As measured, RuZr (Pm-3m) has a formation enthalpy of -137 kJ/mol, or -0.712 eV/atom (calorimetry). CsCl-type RuZr was studied in PET-MAD (a learned potential that was trained on r2SCAN), at its own relaxed structure and not DFT's, where its enthalpy of formation equals -0.7 eV per atom.